DFT results

DFT (PBEsol) gives GeTiO4 (P-4m2, #115) (lattice fixed to that of GeSnO4) a calculated smallest direct gap of 1.573 eV. DFT (PBE) predicts that NaNbO3 (R3m, #160) (+1.5% isotropic strain within the (0001) plane) has a calculated smallest direct gap of 3.495 eV. Experimentally, unstrained NaNbO3 (Pbcm) has a smallest direct gap of 4.45 eV (295 K, spectroscopic ellipsometry). DFT (LDA) predicts that rhombohedral CsGeBr3 (R3m) (+1.5% shear strain between [0001] and [11-20]) has a calculated smallest direct gap of 0.583 eV. HSE06@PBE predicts that Ge8SSe7 (Cm) (+2.4% biaxial strain in the (001) plane, other dimensions held) has a calculated smallest direct gap of 1.580 eV. GW (G0W0 from PBE) gives MgZnO2 (P4/mmm, #123) a calculated smallest direct gap of 4.182 eV. In experiments on MgZnO2 (alloy, P63mc), the band gap is 4.5 eV (film). DFT (PBE) gives CdZnS2 (P3m1) a calculated smallest direct gap of 1.312 eV. DFT (PBE) gives Cs2TiF6 (P-3m1) a calculated smallest direct gap of 5.132 eV. PBEsol0 gives InAlPAs (P3m1, #156) a calculated smallest direct gap of 2.076 eV. hybrid DFT (HSE06) predicts that Sr2TiSnO6 (I4/m) (+2.4% biaxial strain in the (001) plane) has a calculated smallest direct gap of 4.294 eV. DFT (LDA) predicts that Ga4Se3S (P3m1, #156) (-3% isotropic strain within the (0001) plane) has a calculated smallest direct gap of 1.481 eV. HSEsol predicts that SnMgO2 (P4/nmm, #129) has a calculated smallest direct gap of 3.285 eV. DFT (r2SCAN) predicts that Ga2InAl2N5 (R3m) (+1% biaxial strain in the (0001) plane) has a calculated smallest direct gap of 3.002 eV. SCAN predicts that SrAl2TiO6 (R32) has a calculated smallest direct gap of 2.224 eV. r2SCAN+D3(BJ) predicts that rutile GeO2 (+1% isotropic strain within the (100) plane) has a calculated smallest direct gap of 2.151 eV. In experiments on unstrained GeO2 (rutile, P42/mnm), the band gap is 4.68 eV. DFT (PBEsol) predicts that CaF2 (Fm-3m, #225) (+4.5% [001]/[110] shear strain) has a calculated smallest direct gap of 7.480 eV. Experimentally, unstrained CaF2 (Fm-3m) has a smallest direct gap of 12.1 eV (far-UV reflectance). DFT (PBEsol) predicts that SiGe (P3m1) (-0.8% biaxial strain in the (0001) plane) has a calculated smallest direct gap of 0.524 eV. DFT (r2SCAN) predicts that KInSTe (Pmm2, #25) has a calculated smallest direct gap of 0.522 eV. HSE06@PBE predicts that BaPI (Cc, #9) has a calculated smallest direct gap of 0.886 eV. optB88-vdW predicts that Li5AgO2S (P4/mmm) (+1.5% uniaxial strain along [100], other dimensions held) has a calculated smallest direct gap of 2.516 eV. RPBE gives LaInO3 (R-3c, #167) (uniaxial strain ε = -2% along [0001]) a calculated smallest direct gap of 3.138 eV. PBE0 predicts that Ga2AlAs2Sb (P3m1, #156) has a calculated smallest direct gap of 1.049 eV. hybrid DFT (HSE06) predicts that B2NP (P-4m2) has a calculated smallest direct gap of 1.336 eV. HSE06@PBE gives InAlSb2 (R3m, #160) (+1.5% isotropic strain within the (0001) plane) a calculated smallest direct gap of 0.932 eV. HSE06@PBE gives Na3PS4 (I-43m) (+4.5% uniaxial strain along [111]) a calculated smallest direct gap of 3.260 eV. As measured, unstrained Na3PS4 (P-421c) has a band gap of 4.05 eV (powder, UV-vis diffuse reflectance). PBE0 gives R-phase BiFeO3 (at 15 GPa) a calculated smallest direct gap of 3.958 eV and a largest spin moment on one atom of 4.093 μB. In experiments on BiFeO3 (R3c) at ambient pressure, the ordered moment is 3.75 μB (for Fe). GFN1-xTB (tight binding) gives MoSSe (P-6m2) (remark: doubtful: it relaxed to a cell whose proportions differ from the given one's by over 8%) a calculated smallest direct gap of 0.571 eV. PBE+D3 gives beta-InSe (P63/mmc) (-4.5% biaxial strain in the (0001) plane, other dimensions held) a calculated smallest direct gap of 0.920 eV. When unstrained InSe (P63/mmc) is measured, the band gap is 1.27 eV (300 K, optical absorption). DFT (LDA) predicts that Li4InVO6 (Cm) (+0.5% biaxial strain in the (001) plane) has a calculated smallest direct gap of 2.584 eV. WC gives In2GaP3 (P3m1, #156) (+2% isotropic strain within the (0001) plane) a calculated smallest direct gap of 0.282 eV. HSE06@PBE predicts that TeSO6 (R-3) (at 4.5 GPa) has a calculated smallest direct gap of 3.142 eV. GW (G0W0 from PBE) gives PbTiO3 (P4mm, #99) ((001) biaxial strain, ε∥ = +3.6%, ε⊥ = 0) a calculated smallest direct gap of 3.360 eV. DFT (r2SCAN) gives In3GaP4 (Cm) (+1.5% biaxial strain in the (001) plane, other dimensions held) a calculated smallest direct gap of 0.728 eV. Experimentally, In0.75Ga0.25P (P63mc) has a band gap of 1.6 eV (nanostructure, 10 K, photoluminescence assigned to band-to-band emission).